{"formula": "(100)-oriented monoclinic Mo2Ni2W surface", "sg": "C2/m", "case": "t_film = 11.9 Å", "xc": "PBE", "mean nearest-neighbour distance [Å]": 2.559, "z_max − z_min of the slab's atomic positions [Å]": 10.53, "minimum distance between any two atoms [Å]": 2.523}
{"formula": "Cu2ZnSnS4", "sg": "I-4", "case": "neutral Cu vacancy (site 1 of 2), 32-atom cell, from the pure elements", "xc": "PET-MAD-S 1.6 (machine-learned potential)", "E_f [eV]": 0.68}
{"formula": "MoSeS", "case": "sheet", "xc": "WC", "remark": "doubtful", "ionization potential (IP) [eV]": 5.54}
{"formula": "(010)-oriented monoclinic AlBGaInSb4 surface", "sg": "Cm", "case": "t_film = 8.5 Å", "xc": "r2SCAN", "electron affinity (EA) [eV]": 4.03}
{"formula": "(11-20)-oriented trigonal Cd3SSeTe surface", "sg": "P3m1", "case": "t_film = 4.4 Å", "xc": "PBE", "electron affinity (EA) [eV]": 3.74}
{"formula": "(11-20)-oriented trigonal In2NP surface", "sg": "P3m1", "case": "t_film = 7.6 Å", "xc": "PBEsol", "ionization potential (IP) [eV]": 5.25}
{"formula": "(10-10)-oriented trigonal C3HfTa2 surface", "sg": "P-3m1", "case": "t_film = 11.0 Å", "xc": "PBEsol", "work function [eV]": 4.48}
{"formula": "(001)-oriented orthorhombic HfMoSi surface", "sg": "Pnma", "case": "t_film = 12.2 Å", "xc": "PBEsol", "N(E) within ~0.2 eV of E_F [states/eV per atom]": 0.527}
{"formula": "tetragonal ordered Sn0.5Si0.5O2", "sg": "I41/amd", "xc": "PBE", "volume [Å³/atom]": 11.0}
{"formula": "CdCo2Sb2P6O24", "sg": "R-3", "xc": "PET-OMat-S (machine-learned potential)", "bulk elastic modulus [GPa]": 71}
{"formula": "(010)-oriented orthorhombic AlAs3GaIn surface", "sg": "Imm2", "case": "t_film = 4.2 Å", "xc": "HSE06@PBE", "theoretical band gap [eV]": 2.02}
{"formula": "ZrSSe", "sg": "P-3m1", "xc": "rev-vdW-DF2", "theoretical band gap [eV]": 0.48, "lab value": "band gap 1.46 eV (single crystal, n-type, approximate)"}
{"formula": "trigonal HfSe8Sn3", "sg": "P-3m1", "case": "ultrathin sheet, 2L", "xc": "PBE+D3(BJ)", "electron affinity (EA) [eV]": 5.68}
{"formula": "(110)-oriented tetragonal GeMoSi surface", "sg": "I4mm", "case": "t_film = 6.9 Å", "xc": "PBEsol", "mean nearest-neighbour distance [Å]": 2.566, "z_max − z_min of the slab's atomic positions [Å]": 4.827, "minimum distance between any two atoms [Å]": 2.512}
{"formula": "rhombohedral Bi2FeLaO6", "sg": "R3", "xc": "PBEsol", "a [Å]": 5.909, "lattice constant c [Å]": 14.57}
{"formula": "cubic ordered InAs0.25P0.75", "sg": "P-43m", "case": "substitutional silicon on the phosphorus site (Si_P), substitution level 1/12", "xc": "PBE", "a [Å]": 6.023, "average of the 4 shortest interatomic distances from the doping site [Å]": 2.587, "relative change in volume per atom [%]": 0.437}
{"formula": "NiCu", "sg": "P-6m2", "case": "(11-20) surface, 6.2 Å film", "xc": "PBEsol", "net magnetic moment μ [μ_B/atom]": 0.21}
{"formula": "(11-20)-oriented hexagonal LuSi2 surface", "case": "t_film = 8.2 Å", "xc": "PET-OMat-S (machine-learned potential)", "surface energy γ [J/m2]": 0.67}
{"formula": "(10-10)-oriented trigonal AlCNbTi surface", "sg": "P-3m1", "case": "t_film = 13.3 Å", "xc": "PBE", "remark": "doubtful: it includes the strain energy of another functional's geometry", "surface energy γ [J/m2]": 2.75}
{"formula": "rhombohedral I6Na2Re", "sg": "R-3", "case": "ultrathin sheet, 1 monolayer", "xc": "rev-vdW-DF2", "mean nearest-neighbour distance [Å]": 2.840, "geometric thickness (center to center of the outermost atoms) [Å]": 3.281, "a [Å]": 7.573}
{"formula": "ilmenite-type NaNbO3", "sg": "R-3", "xc": "LDA", "remark": "doubtful: it includes the strain energy of another functional's geometry", "formation energy from the elements [eV per atom]": -2.80, "lab value": "NaNbO3 (Pbcm): formation enthalpy -1315.9 kJ/mol (298 K)"}
{"formula": "(11-20)-oriented trigonal AuPtSn2 surface", "sg": "P-3m1", "case": "t_film = 8.6 Å", "xc": "PBEsol", "work function [eV]": 4.57}
{"formula": "SnSi2Ge3", "sg": "P3m1", "xc": "LDA", "N(E) within ~0.4 eV of E_F [states/eV per atom]": 0.065, "G_VRH [GPa]": 49.59, "isotropic Young's modulus in the Voigt–Reuss–Hill (VRH) scheme [GPa]": 121.2, "elastic stiffness c11 [GPa]": 142.9, "elastic stiffness c12 [GPa]": 40.04, "elastic stiffness c13 [GPa]": 32.51}
{"formula": "monoclinic NbO8Ti2W", "sg": "Pm", "case": "neutral oxygen vacancy (V_O) (site 3 of 8), 24-atom simulation cell, with respect to the elemental phases", "xc": "PBEsol", "remark": "doubtful: it includes the strain energy of another functional's geometry", "E_f [eV]": 6.07}
{"formula": "(11-20)-oriented trigonal As2CaCd2 surface", "sg": "P-3m1", "case": "t_film = 4.5 Å", "xc": "HSE06@PBE", "theoretical band gap [eV]": 1.58}
{"formula": "rhombohedral HfO3Sn", "sg": "R-3", "xc": "rev-vdW-DF2", "volume [Å³/atom]": 17.2}
{"formula": "BaHCl", "case": "(100) film, about 9 Å thick", "xc": "RPBE", "electron affinity (EA) [eV]": 1.05}
{"formula": "(100)-oriented tetragonal RhSi3Th surface", "sg": "I4mm", "case": "t_film = 8.5 Å", "xc": "PBEsol", "surface energy γ [J/m2]": 1.46}
{"formula": "L12 LaPb3", "sg": "Pm-3m", "xc": "revPBE", "volume [Å³/atom]": 32.4, "lab value": "volume 29.52 Å³/atom (diffraction)"}
{"formula": "monoclinic PtSTe3Ti", "sg": "Pm", "xc": "PBE+D3(BJ)", "N(E) within ~0.4 eV of E_F [states/eV per atom]": 0.282}
{"formula": "HfO2", "case": "(001) film, about 8 Å thick, with V for the outermost Hf", "xc": "PBE", "ionization potential (IP) [eV]": 4.89}
{"formula": "Hf3ZrC2N2", "sg": "I4/mmm", "xc": "PBEsol", "N(E) within ~0.4 eV of E_F [states/eV per atom]": 0.229}